- Rb6Sn5I6F10 in C2/m: r2SCAN+rVV10 shifted to the HSE06 gap refractive index at 589 nm (at 48° from c) 2.00, refractive index at 589 nm (at 29° from a) 2.21, refractive index at 589 nm (along b) 3.33
- PbMo3(BO3)4 in C2: r2SCAN+U shifted to the HSE06 gap refractive index at 589 nm (at 46° from c) 2.02, refractive index at 589 nm (along b) 2.12, refractive index at 589 nm (at 24° from a) 2.14
- tetragonal zirconium oxysulfide in No. 129: r2SCAN shifted to the HSE06 gap refractive index at 589 nm (across c) 3.23, refractive index at 589 nm (along c) 3.13
- CuYPbSe3 in No. 63: r2SCAN shifted to the HSE06 gap with spin–orbit coupling refractive index at 589 nm (along a) 4.18, refractive index at 589 nm (along b) 4.03, refractive index at 589 nm (along c) 3.79
- WMoTeSe3 in P3m1: r2SCAN shifted to the HSE06 gap with spin–orbit coupling refractive index at 589 nm (across c) 4.67, refractive index at 589 nm (along c) 3.53
- RbHgGa2I8 in P-3: r2SCAN+rVV10 shifted to the HSE06 gap refractive index at 589 nm (across c) 2.75, refractive index at 589 nm (along c) 2.47
- RuIn3Rb3O8 in No. 166: r2SCAN shifted to the HSE06 gap refractive index at 589 nm (across c) 2.14, refractive index at 589 nm (along c) 1.96
- PuPaCdO6 in No. 102: r2SCAN shifted to the HSE06 gap refractive index at 589 nm (across c) 2.17, refractive index at 589 nm (along c) 2.25
- AlBi3S6 in No. 36: r2SCAN shifted to the HSE06 gap with spin–orbit coupling refractive index at 589 nm (along a) 4.56, refractive index at 589 nm (along b) 4.43, refractive index at 589 nm (along c) 4.53
- MoZrO5 in No. 15: r2SCAN shifted to the HSE06 gap refractive index at 589 nm (along b) 1.97, refractive index at 589 nm (perpendicular to the bc plane) 2.01, refractive index at 589 nm (along c) 2.13
- NH4FeCl3 in No. 1: r2SCAN+U+rVV10 shifted to the HSE06 gap refractive index at 589 nm (at 59° from b) 1.77, refractive index at 589 nm (at 38° from b) 1.79, refractive index at 589 nm (at 26° from a) 1.81
- PuSe2Br2 in P-1: r2SCAN+rVV10 shifted to the HSE06 gap refractive index at 589 nm (at 27° from a) 2.12, refractive index at 589 nm (at 28° from b) 1.91, refractive index at 589 nm (at 51° from c) 2.38
- CoTl2F4 in No. 12: r2SCAN+U shifted to the HSE06 gap refractive index at 589 nm (at 49° from a) 1.90, refractive index at 589 nm (along b) 1.92, refractive index at 589 nm (at 30° from c) 1.95
- Ag2USb2S6 in C2/m: r2SCAN shifted to the HSE06 gap refractive index at 589 nm (nearly perpendicular to the ab plane) 3.19, refractive index at 589 nm (along b) 3.69, refractive index at 589 nm (at 10° from a) 4.61
- BiLa3Rb4S8 in No. 166: r2SCAN+rVV10 shifted to the HSE06 gap refractive index at 589 nm (across c) 2.44, refractive index at 589 nm (along c) 2.26
- TiPbTeO6 in No. 163: r2SCAN shifted to the HSE06 gap refractive index at 589 nm (across c) 2.20, refractive index at 589 nm (along c) 2.15
- C10H8F2O2 in No. 2: r2SCAN+rVV10 shifted to the HSE06 gap refractive index at 589 nm (nearly perpendicular to the ac plane) 1.60, refractive index at 589 nm (at 22° from a) 1.65, refractive index at 589 nm (at 9° from c) 1.69
- IrYbF7 in No. 4: r2SCAN shifted to the HSE06 gap refractive index at 589 nm (nearly perpendicular to the ab plane) 2.43, refractive index at 589 nm (at 6° from a) 2.99, refractive index at 589 nm (along b) 2.99
- VAlO3 in No. 2: r2SCAN+U shifted to the HSE06 gap refractive index at 589 nm (at 53° from c) 2.00, refractive index at 589 nm (at 39° from c) 2.05, refractive index at 589 nm (at 28° from b) 2.17
- Sc2DyRb3Te6 in No. 12: r2SCAN+rVV10 shifted to the HSE06 gap refractive index at 589 nm (perpendicular to the ab plane) 2.65, refractive index at 589 nm (along b) 3.07, refractive index at 589 nm (along a) 3.07
- TiPu2Li3S6 in No. 12: r2SCAN shifted to the HSE06 gap refractive index at 589 nm (at 17° from c) 2.55, refractive index at 589 nm (at 30° from b) 3.46, refractive index at 589 nm (at 28° from a) 3.15
- Cu2SrGeS4 in No. 154: r2SCAN shifted to the HSE06 gap refractive index at 589 nm (across c) 2.75, refractive index at 589 nm (along c) 2.72
- orthopyroxene MnMgSi2O6: r2SCAN+U shifted to the HSE06 gap refractive index at 589 nm (along a) 1.69, refractive index at 589 nm (along b) 1.70, refractive index at 589 nm (along c) 1.69 [measured: MnMgSi2O6 (kanoite, P21/c): refractive index = 1.715 (at 589 nm, least principal value, natural, Mn1.02Mg0.88Fe0.10)]
- IrTe6Cl3 in No. 167: r2SCAN shifted to the HSE06 gap with spin–orbit coupling refractive index at 589 nm (across c) 3.87, refractive index at 589 nm (along c) 4.51
- bismuth arsenate in No. 141: r2SCAN shifted to the HSE06 gap with spin–orbit coupling refractive index at 589 nm (across c) 2.15, refractive index at 589 nm (along c) 2.23 [measured: BiAsO4 (tetrarooseveltite, scheelite type, I41/a): refractive index = 2.2 (at 589 nm, mean index); BiAsO4 (β, I41/a): refractive index = 2.2 (at 589 nm, only one index listed)]
- γ-CsPbI3 in Pnma: r2SCAN+rVV10 shifted to the HSE06 gap refractive index at 589 nm (along a) 2.49, refractive index at 589 nm (along b) 2.57, refractive index at 589 nm (along c) 2.46 [measured: CsPbI3 (phase not stated): refractive index = 2.46 (at 435 nm)]
- gallium selenide in No. 12: r2SCAN+rVV10 shifted to the HSE06 gap refractive index at 589 nm (along b) 2.88, refractive index at 589 nm (along c) 2.92, refractive index at 589 nm (perpendicular to the bc plane) 3.01 [measured: GaSe (P-6m2): refractive index = 2.506 (at 1000 nm, along c, Mueller-matrix imaging ellipsometry); GaSe (phase not stated): refractive index = 2.85 (single crystal, at 3000 nm, in the basal plane)]
- SrN2H6Cl2 in No. 12: r2SCAN+rVV10 shifted to the HSE06 gap refractive index at 589 nm (at 45° from a) 1.52, refractive index at 589 nm (along b) 1.55, refractive index at 589 nm (at 41° from c) 1.57
- Pu2OSeBr2 in Pmc21: r2SCAN+rVV10 shifted to the HSE06 gap refractive index at 589 nm (along a) 2.92, refractive index at 589 nm (along b) 2.33, refractive index at 589 nm (along c) 3.07
- Fr2KAt3 in P-3m1: r2SCAN+rVV10 shifted to the HSE06 gap refractive index at 589 nm (across c) 1.86, refractive index at 589 nm (along c) 1.87
- GaSbO3 in No. 54: r2SCAN shifted to the HSE06 gap refractive index at 589 nm (along a) 2.26, refractive index at 589 nm (along b) 2.23, refractive index at 589 nm (along c) 2.09
- MoW2Se6 in No. 187: r2SCAN shifted to the HSE06 gap with spin–orbit coupling refractive index at 589 nm (across c) 4.54, refractive index at 589 nm (along c) 3.21